[GGA-PBEsol] AlScO3 (space group C2/m, no. 12): volume per atom = 11.2 Å^3/atom; vs experimental value: AlScO3 (Pnma): volume 9.30 Å³/atom (293 K, diffraction)
[GGA-PBEsol] MgHg2Te3 (space group I-4m2), -2.4% uniaxial strain along [110]: volume per atom = 34.0 Å^3/atom
[GGA-PBE] AlSc3N4 (space group C2/m, no. 12): volume per atom = 10.8 Å^3/atom
[GGA-PBEsol] NiIrCoRuSi8 (space group Pmm2, no. 25): unit-cell parameter a = 3.833 Å, length of lattice vector b = 5.590 Å, length of lattice vector c = 7.742 Å, ρ = 6.362 g/cc, average nearest-neighbor distance ⟨dNN⟩ = 2.335 Å
[GGA-PBE] Ga6PdLi (space group P4/mmm, no. 123): E_form = -0.24 eV per atom
[GGA-PBEsol] Ge2PBr, nanosheet, ε_biax = +1% in plane: calculated energy gap = 1.08 eV
[MACE-MPA-0 (machine-learned potential)] Mn5Si3 (space group P63/mcm), +1% uniaxial strain along [11-20]: volume per atom = 11.8 Å^3/atom; vs experimental value: unstrained Mn5Si3 (P63/mcm): volume 12.44 Å³/atom (diffraction)
[GGA-PBEsol] Al5CuAg4 (space group P-6m2, no. 187): unit-cell parameter a = 2.901 Å, length of lattice vector c = 21.52 Å, ρ = 6.666 g/cc, average nearest-neighbor distance ⟨dNN⟩ = 2.706 Å, shortest center-to-vertex distance in the Cu coordination polyhedron = 2.555 Å, longest Cu–neighbour distance in the first coordination sphere = 2.555 Å
[PET-OMat-S (machine-learned potential)] WMoO6 (space group P4/mmm, no. 123), +1% isotropic strain within the (001) plane: lowest optical-branch frequency at the BZ center (negative for an imaginary mode) = -312.8 1/cm
[r²SCAN] CdLiH2 (space group P4/mmm, no. 123), under 2.5 GPa pressure: volume change = -5.045 %
[GGA-PBEsol] TiSr3O5 (space group I4/mcm, no. 140): volume per atom = 14.9 Å^3/atom
[GGA-PBEsol] GeSi2 (space group P-3m1), -2.4% biaxial strain in the (0001) plane: volume per atom = 20.2 Å^3/atom
[LDA] AlInSb2 (space group P3m1, no. 156): transverse elastic wave velocity in the polycrystal = 2.259 km s⁻¹, Debye characteristic temperature from elastic data = 238.7 K
[GGA-PBEsol] pyrite-type PtSb2 (space group Pa-3, no. 205): lowest optical-branch frequency at the BZ center (negative for an imaginary mode) = 74.01 1/cm
[PBE+D3(BJ)] B2NP (space group Pmm2, no. 25), under 1 GPa pressure: calculated direct band gap = 1.000 eV
[HSE06+D3(BJ)] ZnSe (space group P4/nmm, no. 129), +3% isotropic strain within the (001) plane: calculated energy gap = 2.13 eV; vs experimental value: unstrained ZnSe (sphalerite, F-43m): band gap 2.58 eV (at Γ)
[PET-OMat-S (machine-learned potential)] GaCoMn2N (space group P4/mmm, no. 123): modulus of rigidity (Hill average) = 77.38 GPa, modulus of elasticity (Hill average) = 202.8 GPa, C11 = 318.2 GPa, C12 = 136.2 GPa, C13 = 102.6 GPa, C33 = 291.3 GPa
[LDA] MoTiS2Se2 (space group P3m1, no. 156) (remark: doubtful: it includes the strain energy of another functional's geometry): E_form = -1.03 eV per atom
[PBE+rVV10L] CSiO4 (space group F-43m, no. 216) (remark: doubtful): direction-averaged hole mass mh (harmonic mean) = 1.454 m_e
[r²SCAN] InLaN2 (space group P4/mmm, no. 123), under 12 GPa pressure: volume change = -7.304 %
[PET-MAD-S 1.6 (machine-learned potential)] Zr3HfC2N2 (space group Cm, no. 8), +0.75% isotropic strain within the (100) plane: volume per atom = 12.6 Å^3/atom
[rigid-ion Morse (force field)] Mg2SnSiO6 (space group R3): compression modulus = 163 GPa
[GGA-PBEsol] MgCdZn2S4 (space group Cm): average S-site bond length (4 nearest neighbors) = 2.407 Å
[SCAN] Au4BN2Cl (space group P4/mmm): electronic DOS in a window of about ±0.2 eV centered on the Fermi energy = 0.174 states/eV per atom